First-principles data

Compound; Space group; System; Theory; Volume [Å³ per atom]; measured
ZrAuGa; C2/m, no. 12; -; PBEsol; 18; -
Cs2PdTe2; Immm; -; HSE06; 39; -
La2CoNiSe6; R-3, no. 148; -; rSCAN; 21; -
Ga7PAs6; R3m, no. 160; -; PBEsol; 22; -
AuAlO2; Pna21; -; SevenNet-0 (machine-learned potential); 16; -
InB3P3Sb; R3m; -; HSE06; 16; -
Ca2Pt3Au3Al4; Cmmm, no. 65; -; optB86b-vdW; 19; -
AgGaO2; C2/m; -; PBEsol; 12; AgGaO2 (Pna21): volume = 13.59 Å³/atom (293 K, diffraction)
AlBN2; Cm; -0.75% biaxial strain in the (001) plane; rev-vdW-DF2; 9; -
In2Ga2Sb3As; P3m1; -; LDA; 29; -
CaAg2GeSi; I4mm; -; PBEsol; 19; -
AgAlS2; C2; -; PBEsol; 21; AgAlS2 (P3m1): volume = 18.14 Å³/atom (diffraction)